Simulation summary

When NaPN2 [Fd-3m] is calculated with HSE, the V/N is 12.3 Å3/atom. As measured, NaPN2 (I-42d) has a volume of 10.78 Å³/atom (diffraction).

When Au4AgBa2Sb3 [P-4m2, No. 115] is calculated with r²SCAN, the V/N is 26.0 Å3/atom.

We ran WC on hexagonal La2O3 and found that its V/N is 16.1 Å3/atom. In experiments on La2O3 (Ia-3), the volume is 18.62 Å³/atom (diffraction).

We ran r²SCAN on Ga3InZn2O8 [R-3m, No. 166] and found that its V/N is 10.9 Å3/atom.

We ran r²SCAN on GeSi5 [Imm2, No. 44] (at 6 GPa) and found that its V/N is 19.4 Å3/atom.

We ran GGA-PBEsol on SnCuPdSc [F-43m, No. 216] and found that its V/N is 16.5 Å3/atom.

When CdSiTeO6 [P312, No. 149] is calculated with r2SCAN0, the V/N is 11.2 Å3/atom.

When MgLiAgO2 [C2/m, No. 12] is calculated with HSE, the V/N is 11.0 Å3/atom.